First-principles data

According to DFT-PBEsol, Y2CoPdC (space group P4/mmm) (+1% biaxial strain in the (001) plane) has a volume per atom of 17.4 Å^3/atom.

At the rev-vdW-DF2 level, Ge4SiC3 (space group P-6m2) shows a volume per atom of 18.5 Å^3/atom.

At the DFT-PBEsol level, Ti4Co3Ni (space group Amm2) shows a volume per atom of 12.9 Å^3/atom.

According to rVV10, oxygen (space group P4₁2₁2, No. 92) (at 6 GPa) has a volume per atom of 12.1 Å^3/atom.

According to DFT (LDA), CuAu-type NiPt (+2.4% biaxial strain in the (100) plane) has a volume per atom of 12.9 Å^3/atom.

According to r²SCAN+D3(BJ), IGZO (space group R3m, No. 160) has a volume per atom of 11.6 Å^3/atom.

According to DFT-PBEsol, As2TeO6 (space group Cmce) has a volume per atom of 13.8 Å^3/atom.

According to PBEsol+D3(BJ), CdHgZn4O6 (space group P3m1) has a volume per atom of 13.0 Å^3/atom.

At the r²SCAN+SOC level, Al₃Mg₂Rh (space group R3̄m, No. 166) (at 15 GPa) shows a volume per atom of 14.8 Å^3/atom.

According to DFT (LDA), Br₆CdSn₂ (space group P3̄1m, No. 162) has a volume per atom of 29.2 Å^3/atom.

According to SevenNet-l3i5 (machine-learned potential), CaCrGe₂Ir (space group I4̄m2, No. 119) has a volume per atom of 18.4 Å^3/atom.

At the DFT-r2SCAN level, BeCuGaSe₃ (space group P1, No. 1) (Cm order with 71% unlike pairs) shows a volume per atom of 20.2 Å^3/atom.

At the DFT-r2SCAN level, Ga₂Mg₃P₄ (space group C2/c, No. 15) (at 6 GPa) shows a volume per atom of 18.3 Å^3/atom.

According to SevenNet-l3i5 (machine-learned potential), KAgGaBO4 (space group I-4) has a volume per atom of 12.4 Å^3/atom.

At the DFT-r2SCAN level, InPt₂SbTi₂ (space group I4̄2d, No. 122) shows a volume per atom of 19.8 Å^3/atom.

According to DFT-r2SCAN, MoNb₂O₈ (space group Cmm2, No. 35) (at 5 GPa) has a volume per atom of 13.6 Å^3/atom.

According to DFT-r2SCAN, CaFeSi2 (space group Cmcm) has a volume per atom of 17.6 Å^3/atom.

At the DFT-r2SCAN level, ε-indium(III) sulfide (+1% uniaxial strain along [11-20]) shows a volume per atom of 22.4 Å^3/atom. In experiments on unstrained In2S3 (R-3c), the volume is 21.83 Å³/atom (diffraction).

At the r²SCAN-L level, gallium(II) selenide (space group Fm3̄m, No. 225) shows a volume per atom of 20.8 Å^3/atom. Experimentally, GaSe (P63/mmc) has a volume of 24.24 Å³/atom (diffraction).

According to DFT-PBEsol, Ni₂P₂Zr (space group I4/mmm, No. 139) has a volume per atom of 12.7 Å^3/atom.

At the DFT-HSE06 level, PtN2 (space group Pa-3) (-1.6% biaxial strain in the (001) plane) shows a volume per atom of 8.9 Å^3/atom.

At the r²SCAN+D3(BJ) level, C₂Cl₃N (space group P2₁/c, No. 14) (at 1.5 GPa) shows a volume per atom of 18.5 Å^3/atom.

At the DFT-PBEsol level, tetragonal BaCu₂S₂ shows a volume per atom of 18.5 Å^3/atom. In the lab, BaCu2S2 (Pnma) shows a volume of 19.51 Å³/atom (diffraction).

At the SevenNet-0 (machine-learned potential) level, GdLu₄O₁₂Y₃ (space group Pm, No. 6) shows a volume per atom of 13.7 Å^3/atom.

According to DFT-HSE06, Al₆AsNP₄ (space group P3m1, No. 156) has a volume per atom of 19.1 Å^3/atom.

According to DFT-r2SCAN, CaO₆Sr₅ (space group C2/m, No. 12) (-1% biaxial strain in the (010) plane) has a volume per atom of 16.5 Å^3/atom.

According to r²SCAN+rVV10, Fe2Pd3Ni3 (space group Pmmm) (-3% biaxial strain in the (001) plane) has a volume per atom of 12.2 Å^3/atom.

At the MACE-MPA-0 (machine-learned potential) level, TiTaWCo (space group F-43m) shows a volume per atom of 15.2 Å^3/atom.

According to TM, Cu₂GeSe₄Sr (space group I4̄2m, No. 121) has a volume per atom of 22.7 Å^3/atom.

According to PET-OMat-S (machine-learned potential), CoFe₁₂Pt₃ (space group P4/mmm, No. 123) has a volume per atom of 12.7 Å^3/atom.

According to PET-OMAD-S (machine-learned potential), Ti2FePdSb2 (space group I-42d) (at 10 GPa) has a volume per atom of 16.7 Å^3/atom.

At the DFT-r2SCAN level, BiO₄Sc (space group Cmmm, No. 65) (at 2 GPa) shows a volume per atom of 12.7 Å^3/atom.